{"compound": "Co2 La2 Pb1 Si1", "space_group": "P4mm", "method": "PBEsol", "C13 [GPa]": 44.11, "C33 [GPa]": 93.41, "C44 [GPa]": 12.55, "largest local spin magnetic moment μ_spin [μ_B]": 0.572, "Poisson's ratio ν_H in the Hill approximation": 0.325, "polycrystalline longitudinal elastic wave velocity v_l [km s⁻¹]": 3.513}
{"compound": "Pd", "space_group": "Fm-3m", "system": "+0.75% biaxial strain in the (111) plane", "method": "MEAM (force field)", "strain energy per atom [meV per atom]": 1.409, "average in-plane stress (tensile positive) [GPa]": 1.995}
{"compound": "C1 Si9", "space_group": "I-4", "method": "GFN1-xTB (tight binding)", "average volume per atom [Å³ per atom]": 19.3}
{"compound": "ordered CsVBr2.5Cl0.5", "space_group": "Amm2", "method": "r2SCAN+rVV10", "remark": "not the ground state; doubtful", "hole conductivity effective mass (directional harmonic mean) [m_e]": 2.764}
{"compound": "Fe1 Rb1 Se2", "space_group": "C2/c", "method": "MACE-MPA-0 (machine-learned potential)", "E_form [eV per atom]": -0.66}
{"compound": "moganite (SiO2)", "system": "+3% biaxial strain in the (100) plane, other dimensions held", "measured": "unstrained SiO2 (P42/mnm): highest zone-centre phonon = 966.2 cm⁻¹ (Raman)", "method": "r2SCAN", "remark": "without LO-TO splitting", "maximum zone-center phonon frequency (no LO-TO splitting) [cm^-1]": 1207}
{"compound": "ordered Cd0.5Zn0.5S0.5Se0.5", "space_group": "Pmm2", "method": "PBEsol", "average volume per atom [Å³ per atom]": 23.4}
{"compound": "α-B", "space_group": "R-3m", "system": "+1.5% uniaxial strain along [11-20]", "measured": "B (amorphous): smallest direct gap = 2.08 eV (298 K, onset of direct absorption, tentative assignment, 0.37 um film, optical absorption)", "method": "r2SCAN", "theoretical E_g (direct) [eV]": 2.163}